Simulation summary

formula & space group & case & method & remark & calculated direct gap E_g,dir [eV] & observed \\
\hline
trigonal ordered Ge0.75Si0.25 & P3m1 & ε_biax = +2.4% in the (0001) plane & GFN1-xTB (tight binding) & doubtful: the gap is so narrow that the bands may be crossed or inverted & 0.139 & - \\
tetragonal AlGa2P3 & I-4m2 & ε_biax = -0.8% in the (001) plane & HSE06@PBE & - & 2.589 & - \\
InSbSe3 & R3m & -1.5% biaxial strain in the (0001) plane & HSEsol & - & 0.909 & unstrained InSbSe3 (Pnma): band gap 0.92 eV (optical measurement) \\
orthorhombic ZnGeCSe & I212121 & ε_biax = +3% in the (100) plane & r²SCAN & - & 0.977 & - \\
orthorhombic ordered Sn2.25Ge0.75O4 & C222 & in the unit cell of Sn9Pb3O16 & SCAN & - & 1.568 & - \\
monoclinic ordered CdS0.25Se0.5Te0.25 & Pm & ε_biax = -1% in the (001) plane & HSE06@PBE & - & 0.990 & - \\
zinc-blende ScN & - & - & GGA-PBEsol & - & 2.349 & ScN (rock-salt, Fm-3m): smallest direct gap 2.1 eV \\
rhombohedral WCa3O6 & R-3 & - & WC & - & 3.381 & - \\
cubic ordered Al0.25Ga0.75P & P-43m & +2.4% (001) biaxial strain, out-of-plane dimension fixed & GGA-PBE & - & 1.331 & - \\
cubic AlN & F-43m & - & HSE & - & 5.495 & AlN (F-43m): smallest direct gap 5.93 eV (film, spectroscopic ellipsometry) \\
monoclinic Ge2Sb2Te5 & Cm & - & r²SCAN & doubtful: the gap is so narrow that the bands may be crossed or inverted & 0.150 & Ge2Sb2Te5 (alloy, P-3m1): optical gap 0.5 eV (optical absorption edge) \\
tetragonal ordered RbSn0.5Ge0.5Br3 & P4/mmm & - & HSE & - & 0.341 & - \\
LaYSc2O6 & Cm & +2.25% uniaxial strain along [100], other dimensions held & HSE & - & 4.904 & - \\
wurtzite CdS & - & ε_biax = -1% in the (10-10) plane & vdW-DF-cx & - & 1.252 & unstrained CdS (P63mc): band gap 2.42 eV \\
hexagonal MoSSe & P-6m2 & ε_biax = +2.4% in the (0001) plane & GGA-PBEsol & - & 0.600 & - \\
trigonal YGe2SbSe5 & P3m1 & - & HSE & - & 1.050 & - \\
rhombohedral ZrSiC2 & R3m & +2.25% [0001] uniaxial strain, lateral dimensions fixed & WC & - & 0.931 & - \\
rhombohedral ordered Mg0.5Cd0.25Zn0.25O & R3m & - & HSE03 & - & 2.691 & - \\
α-AlH3 & - & -1% uniaxial strain parallel to [0001] & r²SCAN & - & 3.290 & unstrained AlH3 (R-3c): optical gap 3.72 eV (powder, UV-vis diffuse reflectance absorption edge) \\
rhombohedral BiPd2Y2Sb & R3m & in the unit cell of Y2Ni2BiSb & GGA-PBEsol & - & 1.197 & - \\
trigonal Hf3LaBaLiO9 & P3m1 & - & SCAN & - & 4.165 & - \\
α-quartz SiO2 & - & at a pressure of 4.5 GPa & HSE06@PBE & - & 8.376 & SiO2 (P42/mnm) at ambient pressure: optical gap 8.75 eV (single crystal, 290 K, optical absorption threshold) \\
cubic perovskite PbRbBr3 & - & - & SCAN & - & 1.886 & - \\
orthorhombic ordered SrZr0.5Ti0.5O3 & Amm2 & - & TPSS & doubtful & 2.539 & - \\
tetragonal NbK3O8 & I-42m & +3.6% (100) biaxial strain, out-of-plane dimension fixed & r²SCAN & - & 3.419 & - \\
hexagonal ordered InGa0.5Al0.5S3 & P-6m2 & - & HSE06@PBE & - & 1.306 & - \\
YPaO4 & I41/amd & +3% biaxial strain in the (001) plane & HSE & - & 4.362 & - \\
monoclinic TaYO4 & P21 & ε_biax = +1.6% in the (001) plane & GGA-PBEsol & - & 3.149 & unstrained TaYO4 (C2/c): band gap 5.0 eV (transmittance) \\
trigonal NaCs2Br3 & P-3m1 & in the unit cell of Cs2NaCl3 & HSE06@PBE & - & 5.494 & - \\
cubic ordered Sc0.25Al0.75N & Pm-3m & +2% uniaxial strain parallel to [110] & GW (G₀W₀@PBE) & - & 3.396 & - \\
ScY2Al3N6 & P3m1 & on the lattice of ScIn2Al3N6 & HSEsol & - & 3.430 & - \\
monoclinic WSi3O8 & C2 & - & LDA & doubtful: it relaxed to a cell whose proportions differ from the given one's by over 8% & 1.205 & - \\